Within DFT (r2SCAN), Ir2P in Fm-3m is found to have a bulk modulus of 303 GPa. When Ir2P (Fm-3m) is measured, the bulk modulus is 306 GPa (cubic anti-fluorite (CaF2-type), 300 K, synchrotron powder XRD in diamond anvil cell). Within r2SCAN+D4, BiAg$_{5}$S$_{4}$ in Cmc2$_{1}$, no. 36 is found to have a calculated band gap of 0.87 eV. Within r2SCAN+rVV10, HgRb$_{2}$Cl$_{4}$ in Ama2, no. 40 is found to have a net moment of 0.00 μB/atom. FeRh$_{2}$Si in I4/mmm, no. 139 was studied in DFT (r2SCAN), where its density equals 9.32 g/cm³, its energy above competing phases equals 46 meV/atom, its cohesive energy equals 5.61 eV/atom and its states at Fermi level equals 0.27 per eV per atom.